Within DD-r²SCANH, O8TiZr3 (#215) is found to have a calculated band gap of 5.68 eV.
Within PET-OMAD-S (machine-learned potential), PtRhTa (#44) is found to have a shear modulus (Hill average) of 89.48 GPa, a Young's modulus (Hill average) of 240.2 GPa, a Poisson's ratio (Hill average) of 0.342, a longitudinal speed of sound in a polycrystal of 4.627 km/s, a transverse speed of sound in a polycrystal of 2.265 km/s and an elastic Debye temperature of 305.8 K.
HfN6Nb2Zr3 (#187) was studied in PBEsol, where its density of states within about 0.4 eV of the Fermi level equals 0.348 states/eV per atom, its shear modulus (Hill average) equals 164.4 GPa, its Young's modulus (Hill average) equals 414.6 GPa, its elastic constant C11 equals 527.7 GPa, its elastic constant C12 equals 169.0 GPa and its elastic constant C13 equals 161.1 GPa.
Within vdW-DF3-opt2, SnGe2SiO8 (P2/m) is found to have a volume of 9.8 Å³ per atom.
Pd5Pt3Si4 (#121) was studied in MACE-MPA-0 (machine-learned potential), where its energy of formation equals -0.68 eV per atom.
Within SevenNet-0 (machine-learned potential), Cd6S5Se (#157) is found to have a shear modulus (Hill average) of 13.53 GPa, a Young's modulus (Hill average) of 37.23 GPa, an elastic constant C11 of 68.43 GPa, an elastic constant C12 of 43.16 GPa, an elastic constant C13 of 36.42 GPa and an elastic constant C33 of 79.94 GPa.
2H delafossite silver aluminate was studied in PET-OMat-S (machine-learned potential), where its volume equals 11.4 Å³ per atom. In experiments on it, the volume is 11.09 Å³/atom (diffraction).
Co4Al3Ge (P4/mmm) (-2% biaxial strain in the (001) plane) was studied in r2SCAN, where its net moment equals 0.21 μB per atom.
Na3HgF6 (R3) (at 8 GPa) was studied in optPBE-vdW, where its volume equals 12.9 Å³ per atom.
Mn2Sb2Sr (#164) (-2% biaxial strain in the (0001) plane) was studied in r2SCAN (remark: not the ground state; doubtful: it relaxed to a cell whose proportions differ from the given one's by over 8%), where its lowest optical phonon at the zone centre (negative if imaginary) equals 64.78 cm⁻¹.
AlCu2Ti (#216) (on the lattice of TiCu2Ga) was studied in SevenNet-0 (machine-learned potential), where its lowest optical phonon at the zone centre (negative if imaginary) equals 128.0 cm⁻¹.
Within r²SCAN+D3(BJ), VMoNbS6 (Cm) (-2% biaxial strain in the (001) plane) is found to have a lattice constant a of 16.39 Å, a lattice constant b of 3.159 Å, a lattice constant c of 6.313 Å, a density of 4.591 g/cm³, a mean distance to the nearest neighbour of 2.359 Å and a shortest distance from Nb to its first shell of neighbours of 2.421 Å.
Within AM05, Mg5NiO6 (#12) is found to have a largest spin moment on one atom of 1.531 μB.
Within GW (G0W0@HSE06), S5SeSn3 (#156) is found to have a calculated band gap of 1.95 eV.
Within HISS, CV2 (#164) (+2.4% uniaxial strain along [11-20], other dimensions held) is found to have a calculated band gap of 0.00 eV. When unstrained VC0.5 (alloy, orthorhombic, Pbcn) is measured, the band gap is 0 eV (a metal, no gap).
Ag10AuPt (#69) (+3% biaxial strain in the (100) plane) was studied in HSE06, where its density of states within about 0.4 eV of the Fermi level equals 0.240 states/eV per atom and its mean in-plane stress, positive in tension equals 4.439 GPa.